First-principles data

Compound; Space group; Case; experimental value; Method; Result
Mn9Pt2B8; I-4m2, No. 119; -; -; r2SCAN; bulk modulus 226 GPa
PaPt2In; P63/mmc, No. 194; -; -; r2SCAN; bulk modulus 166 GPa
Cu2ZnSnS4 (CZTS); I-42m, No. 121; -; Cu2ZnSnS4 (I-4): volume 20.02 Å³/atom (293 K, diffraction); r2SCANh; atomic volume 19.8 Å³/atom
TlBaBiTeO6; F-43m, No. 216; -; -; G0W0 from r2SCAN (with r2SCAN's spin-orbit coupling added); "theoretical G0W0+SOC direct band gap 3.10 eV; theoretical G₀W₀+SOC gap difference E_g(direct) − E_g(fundamental) 0.42 eV"
Rb3TlCu2Nb2O2Te6; P21, No. 4; -; -; HSEsol; "theoretical direct gap E_g^dir 2.10 eV; theoretical energy gap including spin-orbit interaction 1.94 eV; calculated density 5.00 g cm⁻³; energy above the convex hull of competing phases 53 meV per atom"
CdBe4Te5; P21; (101) surface; -; r2SCAN+rVV10; specific surface energy 0.48 J/m^2
ordered GeSe1.5S0.5; I212121, No. 24; -; -; HSE06; theoretical direct gap E_g^dir 2.02 eV
Cs2Rb3Na2Ag8V5O20; C2, No. 5; (100) surface, against: CdTe; -; HSE06, as a correction to r2SCAN+rVV10; "HSE06 ionisation potential (IP) 6.07 eV; electron affinity (EA) from the HSE06 hybrid functional 2.93 eV"
ordered Hf0.2Ti0.8Ni3; P4/m, No. 83; -; -; r2SCAN; "calculated density 8.92 g cm⁻³; energy above the convex hull of competing phases 24 meV per atom; energy of cohesion 5.19 eV atom⁻¹; electronic density of states at the Fermi level N(E_F) 0.17 per eV per atom"
K2Ir2PtGe3; Cmcm; -; -; r2SCAN; atomic volume 22.9 Å³/atom
MgBr4Cl5; P1, No. 1; -; -; HSE06; theoretical direct gap E_g^dir 2.46 eV
Zn5In4As4Te5; Cmc21, No. 36; -; -; G0W0 from r2SCAN (with r2SCAN's spin-orbit coupling added); "theoretical G0W0+SOC direct band gap 0.95 eV; theoretical G₀W₀+SOC gap difference E_g(direct) − E_g(fundamental) 0.00 eV"
ordered In0.5Ga1.5GeS; Pc, No. 7; (010) surface; -; r2SCAN; specific surface energy 0.55 J/m^2
ordered Cd0.75Zn0.25O; R32, No. 155; -; -; r2SCAN+rVV10; E_form -1.19 eV atom⁻¹
1T-TiSeS; P3m1; -; -; r2SCAN+rVV10; net magnetic moment μ 0.00 μ_B/atom
BaPt4CdB2; I-42m; -; -; r2SCAN; E_form -0.57 eV atom⁻¹
Cs2Ba4Ag2Au21; C2/m, No. 12; -; -; r2SCAN; bulk modulus 30 GPa
Ti2SnO5; Cmcm, No. 63; -; -; HSE06; net magnetic moment μ 0.00 μ_B/atom
Ca2Zr10Sb2N5; I-4m2, No. 119; -; -; r2SCAN; net magnetic moment μ 0.00 μ_B/atom
CaSn2Te3; Cmmm, No. 65; Vac_Ca^{0} defect, at the Ca-rich extreme; -; r2SCAN; formation energy E_f 4.02 eV
α-BiB3O6; C2; -; -; r2SCAN; "E_ST(h⁺) 0.52 eV; depth of the in-gap state of the self-trapped hole 2.01 eV"
KAl(CN2)2; P-4n2, No. 118; -; -; r2SCAN; net magnetic moment μ 0.00 μ_B/atom
Cs2CuBi; Cmcm, No. 63; -; -; PBEsol; "modulus of elasticity in shear 5 GPa; Young's modulus 13 GPa"
Mg7Be8InS16; P2, No. 3; -; -; r2SCANh; "theoretical energy gap including spin-orbit interaction 1.87 eV; calculated density 2.47 g cm⁻³; energy above the convex hull of competing phases 93 meV per atom"